tetragonal YMn2Pd9 (P4/mmm) by PBEsol+DMFT (remark: not the ground state) → largest lasting magnetic moment of any d shell in the paramagnetic regime 4.067 μB, max. instantaneous d moment 4.152 μB
Zr2TiGa2 (P4/mbm) by PBEsol → min. optical phonon freq. at Γ (imag. as negative) 97.75 1/cm
monoclinic SnSSe (C2/c) by LDA → calculated bandgap 0.96 eV [experiment: SnSSe (alloy, P-3m1): band gap 1.59 eV (nanostructure, diffuse reflectance)]
AuCu2Sn4, (0001)-oriented slab, around 9 Å in thickness, indices relative to the ordered structure's axes, outermost Sn exchanged for In by HSE06 → calculated bandgap 0.00 eV
tetragonal Hf2Ge (101) (I4/mcm), slab thickness = 10.2 Å by HSE06 (remark: doubtful: it includes the strain energy of another functional's geometry) → surface formation energy 2.18 J/m2
trigonal AuAg (0001) (P-3m1), slab thickness = 9.5 Å by PBEsol (remark: doubtful) → workfunction 5.08 eV
hexagonal HfTaNi6 (P-6m2), substitutional Pt on the Ni site (site 1 of 2), sublattice concentration 1/18 by r2SCAN → ΔE_sub -0.76 eV
tetragonal Hf5Co4Pd (P4/mmm) by r2SCAN+rVV10 → N(E) within ~0.4 eV of E_F 0.577 states/eV per atom, spin polarization near E_F 33.82 %, largest atomic spin magnetic moment 1.489 μB